DFT results

Formula	Symmetry	Case	Theory	Remark	Result	experiment
tetragonal As4 Cd2 In1 V1	I-4, #82	-	hybrid DFT (HSE06)	doubtful: the k-points may have missed a band edge, or a crossing of bands	calculated energy band gap 0.57 eV	-
monoclinic Pb5 S5 Se2 Zn2	Cm, #8	-	DFT (r2SCAN)	-	mass per unit volume 6.517 g cm⁻³; average nearest-neighbour interatomic distance 2.569 angstrom; cell parameter a 17.71 angstrom; b 4.095 angstrom; unit cell dimension c 10.80 angstrom; angle β between the conventional lattice vectors a and c 105.0 deg	-
orthorhombic Cd2 Cu1 F8 Sr1	Cmmm, #65	-	DFT (r2SCAN)	-	net magnetization 0.08 Bohr magnetons per atom	-
monoclinic Bi2 Sb2 Sc2 Te9	Cm, #8	external pressure of 1 GPa	rev-vdW-DF2	-	hole effective mass mh* harmonically averaged over directions 0.198 m_e	-
TiNi4Au	F-43m	-	SCAN	doubtful: it includes the strain energy of another functional's geometry	heat of formation -0.35 eV/atom	-
TaW6Al	R-3m	-	DFT (LDA)	-	volume 15.5 Å³ per atom	-
orthorhombic PbO2 (lead dioxide)	Pnma, #62	+3% [010] uniaxial strain	DFT-PBEsol	-	volume 13.5 Å³ per atom	unstrained PbO2 (P42/mnm): volume 13.88 Å³/atom (diffraction)
cubic Ga1 Ni1 Pd1 Ti1	F-43m, #216	-	MACE-MPA-0 (machine-learned potential)	-	volume 14.1 Å³ per atom	-
cubic La2Zr2O7 (lanthanum zirconate)	Fd-3m, #227	-	HISS	-	CBM effective mass 0.84 m_e	-
AuSn2Bi	P4/mmm	-	BLYP	-	N(E) within ~0.2 eV of EF 0.496 states/eV per atom; average Fermi velocity 9.149 10⁵ m/s	-
Co5Al6	Immm	-	DFT (r2SCAN)	-	distance from aluminum to the furthest atom in its first coordination sphere 2.932 angstrom	-
Ta4IrAg3	Pmmm	-	DFT-PBEsol	-	ΘD (elastic) 287.9 K	-